Simulation summary

(010) Cd4SeTe3 surface (No. 8), slab thickness = 11.5 Å
functional: r2SCAN+D3(BJ)
ionization potential: 5.7 eV

TiSn3S4Te4 (R3m)
functional: DFT-r2SCAN
electronic density of states near the Fermi level (within about 0.4 eV): 0.357 states/eV per atom

K4Br3Cl (No. 221), Se-for-Br substitution (Se_Br), sublattice concentration 1/12
functional: DFT-PBE
a: 6.624 Å
doped-site bond distance d_avg, averaged over the 6 nearest neighbours: 3.347 Å
change in cell volume per atom: 0.547 %

HfTi2ZrO8 (No. 89)
functional: SevenNet-l3i5 (machine-learned potential)
formation energy: -3.2 eV atom⁻¹

RbNaH2O2 (No. 6), Ba-for-Rb substitution (Ba_Rb), sublattice concentration 1/6
functional: DFT-PBE
substitution energy: -1.4 eV

MgZn2O3 (I-4m2), neutral Mg-on-Zn antisite, under -2.4% of biaxial strain in the (001) plane, 30-atom cell
functional: BLYP
theoretical largest Eg near the Fermi energy: 1.820 eV
theoretical energy gap between occupied and unoccupied states: 1.820 eV
observed: MgZn2O3 (alloy, P63mc): band gap 3.99 eV (film, optical transmission)

awaruite (Ni3Fe), (111)-oriented surface, slab thickness = 6.0 Å
functional: DFT-PBEsol
WF: 5.2 eV

Na3Y3Se5S (No. 8)
functional: DFT-r2SCAN
formation energy: -2.0 eV atom⁻¹

(100) Cd2SeS surface (No. 31), slab thickness = 8.6 Å
functional: HSE06@PBE
theoretical energy band gap: 2.3 eV

ZrV2O6H2 (No. 164), two-dimensional structure, 2-layer-thick film
functional: PBE+D3(BJ)
cleavage energy: 0.3 J/m²

C54 TiSi2 (No. 70)
functional: vdW-DF-cx
electronic density of states near the Fermi level (within about 0.4 eV): 0.352 states/eV per atom

Ge7Si (No. 146), In-for-Si substitution (In_Si), sublattice concentration 1/4
functional: SCAN
remark: doubtful: it includes the strain energy of another functional's geometry
substitution energy: -0.2 eV